Calculated properties

YPtAg, (010) film, about 14 Å thick (on the ordered crystal's own axes) by HSE12s => theoretical band-gap energy 0.00 eV
Sb2SSe2 in R3m, ultrathin sheet, 2-layer by HSE06+D3 => theoretical band-gap energy 0.70 eV; vs measured: Sb2SSe2 (alloy, Pnma): band gap 1.25 eV (nanostructure, optical absorption)
Mg2Au4AgAl in R-3m, (11-20) facet, 9.1-Å-thick slab by HSEsol => theoretical band-gap energy 0.00 eV
ordered Cd0.5Zn0.5Se0.5Te0.5 in Cc, (010) facet, 4.3-Å-thick slab by HISS => theoretical band-gap energy 3.34 eV
BeHg3Te4 in I-42m, (100) facet, 15.7-Å-thick slab by HSE06 (remark: doubtful: the cells may differ in a second way, such as a distortion that only some of them made, so their differences needn't come from the stated change) => theoretical band-gap energy 1.49 eV
NaAcTe2, thin film exposing the (11-20) face, ~9 Å slab cut parallel to {110} of the cubic parent structure, with Bi occupying the outermost Ac sites by MS0 => theoretical band-gap energy 1.40 eV
Ti3PdNi3P4 in Pm by PBEsol+DMFT => theoretical band-gap energy 0.00 eV
BaIrNiAs2 in I-4m2, (100) facet, 8.0-Å-thick slab by HSE06 => theoretical band-gap energy 0.00 eV
gadolinium scandate in P21/m by HSE12s => theoretical band-gap energy 5.58 eV
Ca6Mg5Al in Immm, (001) facet, 8.2-Å-thick slab by HSE06 => theoretical band-gap energy 0.00 eV
Ti4SnBiN2 in P-6m2, (11-20) facet, 4.8-Å-thick slab by HSE12 => theoretical band-gap energy 0.00 eV
Y3AlSe2 in Immm, (001) facet, 12.7-Å-thick slab by HSE12s => theoretical band-gap energy 0.00 eV